Formula & Space group & Theory & Result & experiment \\
\hline
ZnErCsTe3 & Cmcm, orthorhombic & SCAN & volume per atom 35.9 A^3/atom & volume 35.01 Å³/atom (153 K, diffraction) \\
AlB2-type LuB2 & P6/mmm & HSE & volume per atom 11.2 A^3/atom & volume 11.26 Å³/atom (diffraction) \\
zinc blende indium monophosphide & F-43m, cubic & BLYP & νTO(Γ) 267 cm-1 & zone-centre TO phonon 303.9 cm⁻¹ \\
Cr3Si-type AlMo3 & - & HSE & volume per atom 14.8 A^3/atom & - \\